When InGa4AlAs6 [Cm, No. 8] is calculated with PBE, the cell volume per atom is 25 Å3/atom.

Experimentally, Sr2Fe2OS2F2 (I4/mmm) has a volume of 16.32 Å³/atom (293 K, diffraction). We ran PET-OMat-S (machine-learned potential) on Sr2Fe2OS2F2 [I4/mmm, No. 139] and found that its cell volume per atom is 17 Å3/atom.

When SiC (F-43m) at ambient pressure is measured, the volume is 10.35 Å³/atom (diffraction). When 3C-SiC [F-43m] (at 7.5 GPa) is calculated with LDA, the cell volume per atom is 10 Å3/atom.

When Ge3Sn3N8 [P-6, No. 174] (+2.4% biaxial strain in the (0001) plane) is calculated with PET-MAD-S 1.6 (machine-learned potential), the cell volume per atom is 15 Å3/atom.